Task: estimate the DFT-PBEsol result for intermetallic ScNb2Mg [P4/mmm].
Answer: volume 18.9 Å³/atom

Task: estimate the r2SCAN+rVV10 result for TiSn2Se6 [C2/m].
Answer: volume 25.2 Å³/atom

Task: estimate the GFN1-xTB (tight binding) result for In8P4As3Sb [P3m1].
Answer: volume 27.9 Å³/atom

Task: estimate the DFT-r2SCAN result for TiCu2 [P6/mmm].
Answer: volume 13.0 Å³/atom

Task: estimate the r2SCAN+SOC result for NbPt2 [Immm].
Answer: volume 15.8 Å³/atom
As measured, it has a volume of 15.60 Å³/atom (diffraction).

Q: What does DFT-r2SCAN give for intermetallic LaAgNiZn [R3m]?
A: The volume is 20.3 Å³/atom.

Q: What does DFT-PBEsol give for the magnesium tantalum nitride Mg3TaN3 [Cmcm] (+2% biaxial strain in the (100) plane)?
A: The volume is 13.3 Å³/atom.

Q: What does HSE12 give for NbAuAl [P63/mmc]?
A: The volume is 16.6 Å³/atom.

Q: What does TM give for the potassium sodium oxide KNaO [P4/nmm]?
A: The volume is 16.2 Å³/atom.

Q: What does rVV10 give for GeSnS3Te [P3m1]?
A: The volume is 23.9 Å³/atom.

Q: What does PET-OMat-S (machine-learned potential) give for rock-salt SnSe [Fm-3m]?
A: The volume is 27.8 Å³/atom.
Experimentally, SnSe (Fm-3m) has a volume of 27.27 Å³/atom (diffraction).

Task: estimate the bond-order (force field) result for Cd2SeTe [R3m] (+2% uniaxial strain along [0001]).
Answer: volume 30.9 Å³/atom

Q: What does DFT (LDA) give for K2Mg2AsSb [P4mm]?
A: The volume is 27.5 Å³/atom.

Q: What does PET-OMAD-S (machine-learned potential) give for the tin lead indium iodide SnPbInI7 [Cm]?
A: The volume is 37.3 Å³/atom.

Task: estimate the r2SCAN+rVV10 result for the zirconium nickel phosphide ZrNi2P2 [I4/mmm] (+0.5% biaxial strain in the (100) plane).
Answer: volume 12.9 Å³/atom

Q: What does DFT-r2SCAN give for intermetallic WZn [P2_1/m]?
A: The volume is 14.8 Å³/atom.

Task: estimate the DFT-r2SCAN result for Al4PAs3 [Amm2] (at 6 GPa).
Answer: volume 20.8 Å³/atom

Q: What does DFT-PBEsol give for the yttrium copper tin sulfide Y3CuSnS7 [P6_3] (+2% biaxial strain in the (0001) plane)?
A: The volume is 20.5 Å³/atom.

Q: What does DFT (LDA) give for intermetallic Ti2TaMo3 [Cmmm] (+2% uniaxial strain along [100])?
A: The volume is 15.4 Å³/atom.

Q: What does PET-OMat-S (machine-learned potential) give for chalcostibite CuSbS2?
A: The volume is 21.2 Å³/atom.
As measured, CuSbS2 (Pnma) has a volume of 20.70 Å³/atom (diffraction).

Q: What does PET-OMat-S (machine-learned potential) give for intermetallic Ca2AuGa3 [Cm]?
A: The volume is 21.8 Å³/atom.

Q: What does DFT-PBEsol give for CdO [Fm-3m] (-1.6% biaxial strain in the (001) plane)?
A: The volume is 12.8 Å³/atom.
When unstrained CdO (Fm-3m) is measured, the volume is 12.94 Å³/atom (diffraction).

Q: What does SCAN+rVV10 give for SrFI [P4/nmm]?
A: The volume is 26.5 Å³/atom.

Q: What does DFT-PBEsol give for Au4In3 [I4/mmm]?
A: The volume is 19.6 Å³/atom.